With DFT-PBEsol, we obtain for alpha-tungsten disilicide ([110] axis strained uniaxially by +2.4%) an average DOS within approximately ±0.2 eV of the Fermi level of 0.085 states/eV per atom, a total energy per atom referenced to zero strain of 10.74 meV/atom and an axial stress under uniaxial loading (tensile positive) of 10.47 GPa.
Calculations on WMoS2Se2 (P-6m2) with GFN1-xTB (tight binding) yield a computed minimum vertical band gap of 1.421 eV. Measurements on WMoS2Se2 (alloy, P63/mmc) find an optical gap of 1.74 eV (nanostructure, UV-Vis absorbance).
Calculations on Ga3PAs2 (Cm) ([001] axis strained uniaxially by +2.4%) with DFT-PBE yield an electron band mass of 0.04 m_e.
With DFT-PBE, we obtain for Fe3Co4Pt (I4/mmm) a computed band gap E_g of 0.00 eV.
With SevenNet-l3i5+D3(BJ) (machine-learned potential), we obtain for Sc5InN6 (P2/m) a bulk elastic modulus of 203 GPa.
With PET-MAD-S 1.6 (machine-learned potential), we obtain for SnSi3Ge4 (Cm) (under biaxial strain of -0.8% in the (001) plane) a volume of 22.8 Å³ per atom.
Calculations on Li2PtSb (F-43m) with DFT-PBE yield a volume of 16.3 Å³ per atom.
With PET-OMat-S (machine-learned potential), we obtain for Mn2ZrTiO6 (R3) ([1-100] axis strained uniaxially by +1.5%) a total energy per atom referenced to zero strain of 1.492 meV/atom and an axial stress under uniaxial loading (tensile positive) of 2.621 GPa.
With DFT-PBEsol, we obtain for SnBi (Cmce) an average DOS within approximately ±0.2 eV of the Fermi level of 0.557 states/eV per atom.
Calculations on SiGe (R3m) with DFT-PBE yield a heat of formation of 0.02 eV per atom.
With PBE+D3, we obtain for BaO6BrCl (Cc) (+2.4% biaxial strain in the (010) plane, other dimensions held) a computed band gap E_g of 4.01 eV.
With DFT-PBE, we obtain for Ba2ZrNbO6 (P4/mmm) a mass density of 6.295 g/cm3, a ⟨d_NN⟩ of 2.242 Å, a lattice parameter a of 5.914 Å, a c-axis length of 4.185 Å and an average Nb-site bond length (6 nearest neighbors) of 2.062 Å.
With DFT-PBE, we obtain for MgCuPCl (P4/mmm) a volume of 17.8 Å³ per atom.
Calculations on ZrTiNb4N6 (C2) with DFT-PBEsol yield an average DOS within approximately ±0.4 eV of the Fermi level of 0.404 states/eV per atom.
Calculations on AlBiFe2O6 (R3) with SCAN yield a magnetic moment per atom of 0.00 Bohr magnetons per atom.
Calculations on MoReP2Cl2 (P-6m2) (under 4 GPa) with PBE+D3(BJ) yield an average DOS within approximately ±0.2 eV of the Fermi level of 0.783 states/eV per atom.
Calculations on 2H-gallium(II) sulfide with DFT (LDA) yield a minimum optical phonon frequency ω_min at the Γ point (imaginary modes negative) of 26.24 1/cm.
Calculations on CsRbYTlCl6 (F-43m) with DFT-PBEsol yield a heat of formation of -1.97 eV per atom.
Calculations on molybdomenite (lead selenite) (under biaxial strain of +0.8% in the (001) plane) with rVV10 yield a computed band gap E_g of 2.69 eV. In the lab, unstrained PbSeO3 (P21/m) shows a band gap of 3.17 eV.
Calculations on Sc2AlN3 (P-3m1) with DFT-HSE06 yield a computed band gap E_g of 1.32 eV.
With optB88-vdW, we obtain for TiSiC2 (R3m) (+2% biaxial strain in the (0001) plane, other dimensions held) a hole effective mass m_h* harmonically averaged over directions of 1.432 m_e, a total energy per atom referenced to zero strain of 12.22 meV/atom and a mean in-plane normal stress in the tension-positive convention of 7.791 GPa.
With DFT-r2SCAN, we obtain for In8N5P3 (P3m1) a volume of 19.0 Å³ per atom.
With PBE+D3(BJ), we obtain for In5PAsSb3 (R3m) a volume of 32.0 Å³ per atom.
Calculations on GeBiSbS4 (Cm) with optB88-vdW yield a volume of 24.6 Å³ per atom.